Computed values

Cs3YF6 (Fm-3m) was studied in GGA-PBE, where its volume per atom equals 25.5 Å3/atom. As measured, Cs3YF6 (I4/mmm) has a volume of 23.21 Å³/atom (diffraction).

wolframite-type NiMoO4 (P2/c) (temperature: 1200) was studied in PET-OMat, where its mean linear thermal expansion coefficient from 300 to 1200 K by molecular dynamics with a universal interatomic potential equals 13.5 ×10⁻⁶ K⁻¹ and its difference between the highest and lowest axial thermal expansion coefficients over 300–1200 K from molecular dynamics with a universal machine-learning potential equals 2.8 ×10⁻⁶ K⁻¹.

cobalt tetrafluoride (CoF4) (R-3) was studied in r2SCAN+U, where its maximum local magnetic moment equals 3.17 μ_B, its magnetization equals 0.00 T and its E(lowest non-FM order) − E(FM) equals -2 meV per magnetic atom.

Within r²SCAN, Li3In (Fm-3m) is found to have a volume per atom of 18.3 Å3/atom.

Within r2SCAN+rVV10, 2Ha-tantalum diselenide is found to have a crystal density of 8.40 g/cc, a ΔE vs. competing phases of -69 meV per atom, a cohesive energy Ec of 5.48 eV atom⁻¹ and a Fermi-level density of states of 0.45 per eV per atom. Experiment gives TaSe2 (P63/mmc) a density of 8.66 g/cm³ (2H).

CrV4O6 (C2/m) was studied in r2SCAN+U (remark: the magnetic order is undecided), where its maximum local magnetic moment equals 2.38 μ_B, its magnetization equals 0.00 T and its E(lowest non-FM order) − E(FM) equals -176 meV per magnetic atom.

Within r²SCAN, V4Al (R-3m) is found to have a maximum local magnetic moment of 1.87 μ_B, a magnetization of 0.00 T and an absolute spin polarisation at the Fermi level of 0.0 %.

Within r²SCAN, Zn2Ga (P-3m1) is found to have a volume per atom of 15.5 Å3/atom.

LiZnI3 (C222_1) was studied in r2SCAN+rVV10, where its crystal density equals 4.33 g/cc and its cohesive energy Ec equals 2.48 eV atom⁻¹.

Within r2SCAN linear response, Monte Carlo, CaVHO2 (I4/mcm) is found to have a Néel temperature from linear-response theory of 474 K.

Within r²SCAN, NbMnSi (P-62m) is found to have an absolute spin polarisation at the Fermi level of 8 %.

double perovskite NaLa2RuO6 was studied in r2SCAN+rVV10, where its volume per atom equals 13.2 Å3/atom. In experiments on NaLa2RuO6 (P21/c), the volume is 13.24 Å³/atom (diffraction).

LuYCl6 (R3) was studied in r2SCAN0, where its calculated energy gap equals 7.50 eV.

Nb3SI7 (P3m1) was studied in r2SCAN+D3, where its crystal density equals 5.87 g/cc and its ΔE vs. competing phases equals -34 meV per atom.

Nb2Ni3Si (P6_3/mmc) was studied in GGA-PBE, where its total magnetic moment per atom equals 0.17 μB/atom.

Th7B2C3 (Pm) was studied in GGA-PBE, where its volume per atom equals 21.7 Å3/atom.

Within r²SCAN, AcAl2Si2 (P4/nmm) is found to have a crystal density of 5.28 g/cc, a ΔE vs. competing phases of 115 meV per atom, a cohesive energy Ec of 4.30 eV atom⁻¹ and a Fermi-level density of states of 0.42 per eV per atom.

CrMn (P4/mmm) was studied in r²SCAN, where its total magnetic moment per atom equals 0.09 μB/atom.

CaCdSn (P-62m) was studied in GGA-PBE, where its crystal density equals 5.53 g/cc, its cohesive energy Ec equals 2.45 eV atom⁻¹ and its Fermi-level density of states equals 0.17 per eV per atom.

ZrNbB4 (Immm) was studied in r²SCAN, where its volume per atom equals 9.7 Å3/atom.

Within r²SCAN, ScCuGe (P-62m) is found to have a total magnetic moment per atom of 0.00 μB/atom.

half-Heusler HfRhSb (F-43m) was studied in r²SCAN, where its volume per atom equals 20.5 Å3/atom.

Within r²SCAN, Li2ZnGe (F-43m) is found to have a crystal density of 4.45 g/cc, a ΔE vs. competing phases of 25 meV per atom and a cohesive energy Ec of 2.49 eV atom⁻¹. As measured, Li2ZnGe (low-temperature β, Li2ZnSi type, P-3m1) has a density of 3.77 g/cm³ (X-ray density, X-ray diffraction).

Within HSE, GeO2 (Pa-3) is found to have a volume per atom of 8.6 Å3/atom. Experimentally, GeO2 (P42/mnm) has a volume of 9.23 Å³/atom (diffraction).

Within r²SCAN, K4CrSe2Cl3 (R-3m) (remark: the magnetic order is undecided) is found to have a maximum local magnetic moment of 3.16 μ_B, a magnetization of 0.13 T and an E(lowest non-FM order) − E(FM) of 0.0 meV per magnetic atom.

Within r²SCAN, Au4In2AlSn3 (P3m1) is found to have a volume per atom of 22.8 Å3/atom.

LuCo2Al2 (P-3m1) was studied in r²SCAN, where its ΔHf equals -0.19 eV atom⁻¹.

Within r²SCAN, ZrTaRe2 (Fm-3m) is found to have a ΔHf of -0.38 eV atom⁻¹.

Within r2SCAN+D4, NbSiS2Br6 (P-1) is found to have a volume per atom of 31.1 Å3/atom.

Within r2SCANh, half-Heusler LiCaP is found to have a ΔHf of -1.12 eV atom⁻¹.

Within r²SCAN, La2BeP4 (I-42d) is found to have an ε∞ (r2SCAN) of 17.46.

Within HSE06+D3, Tl4SnSe3 (I4/mcm) is found to have a ΔHf of -0.38 eV atom⁻¹.